GFN1-xTB (tight binding) predicts that NbMoS4 [P-6m2] (remark: doubtful: it relaxed to a cell whose proportions differ from the given one's by over 8%) has an atomic volume of 17.0 A^3/atom. DFT (PBEsol) gives tetragonal Hf₄CN₃ [I4/mmm, #139] (at 4 GPa) an atomic volume of 11.4 A^3/atom. DFT-LDA predicts that Ti2GaAl [P4/mmm] (+2.25% biaxial strain in the (001) plane) has an atomic volume of 15.2 A^3/atom. EAM (force field) predicts that CoAg [R-3m] has an atomic volume of 14.3 A^3/atom. PW91 predicts that triclinic SnGeSi₂O₈ [P1, #1] has an atomic volume of 14.9 A^3/atom. DFT (PBEsol) gives tetragonal TiHfSe₄ [P4̄m2, #115] an atomic volume of 21.8 A^3/atom. DFT (PBE) predicts that Cd2MnZnO4 [Cm] has an atomic volume of 14.8 A^3/atom. DFT (PBE) gives tetragonal RuTiSr₂O₆ [I4/m, #87] (+0.5% biaxial strain in the (001) plane) an atomic volume of 12.4 A^3/atom. GFN1-xTB (tight binding) gives orthorhombic BN [Fmm2, #42] (+4.5% biaxial strain in the (010) plane) an atomic volume of 10.0 A^3/atom. As measured, unstrained BN (F-43m) has a volume of 5.91 Å³/atom (diffraction). DFT (PBEsol) gives tetragonal Zr₂SrCaO₆ [P4/mmm, #123] an atomic volume of 14.0 A^3/atom. GFN1-xTB (tight binding) predicts that monoclinic GeSi₂ [C2/c, #15] (-2.4% biaxial strain in the (001) plane) has an atomic volume of 22.0 A^3/atom. EAM (force field) predicts that γ′-AlCu₃ (remark: doubtful: it relaxed to a cell whose proportions differ from the given one's by over 8%) has an atomic volume of 13.2 A^3/atom. PET-MAD-S 1.6 (machine-learned potential) predicts that monoclinic MoW₃Nb₄ [Pm, #6] (-1.5% biaxial strain in the (001) plane) has an atomic volume of 16.7 A^3/atom. PET-OMat-S (machine-learned potential) gives rhombohedral Zn₄MgSe₃Te₂ [R3m, #160] an atomic volume of 26.7 A^3/atom. DFT (PBE) predicts that TaNb3N4 [Pmm2] has an atomic volume of 11.0 A^3/atom. WC gives trigonal BiMgKH₆ [P3m1, #156] an atomic volume of 14.6 A^3/atom. DFT (PBE) predicts that cubic TiZrSr₂O₆ [Fm3̄m, #225] (-2% uniaxial strain along [001]) has an atomic volume of 13.1 A^3/atom. DFT (PBE) gives monoclinic SnSiGe₂ [Cm, #8] (-1% biaxial strain in the (001) plane) an atomic volume of 25.3 A^3/atom. DFT (PBE) predicts that CdTe has an atomic volume of 36.4 A^3/atom. Measurements on CdTe (F-43m) find a volume of 34.01 Å³/atom (diffraction). vdW-DF-cx predicts that rhombohedral AuScH₂F₂ [R3m, #160] has an atomic volume of 13.3 A^3/atom. PET-OMat-S+D3(BJ) (machine-learned potential) predicts that hexagonal TaInC₂ [P6₃mc, #186] has an atomic volume of 15.3 A^3/atom. PET-MAD-S 1.6+D3(BJ) (machine-learned potential) predicts that tetragonal CaF₂ [P4₂/mnm, #136] has an atomic volume of 15.8 A^3/atom. As measured, CaF2 (Fm-3m) has a volume of 13.58 Å³/atom (diffraction). DFT (r2SCAN) predicts that monoclinic Ga₂AlInO₆ [Cm, #8] (+1.2% uniaxial strain along [100]) has an atomic volume of 10.7 A^3/atom. PET-OMat-S (machine-learned potential) predicts that orthorhombic NiCoW₂ [Pmmm, #47] has an atomic volume of 13.3 A^3/atom.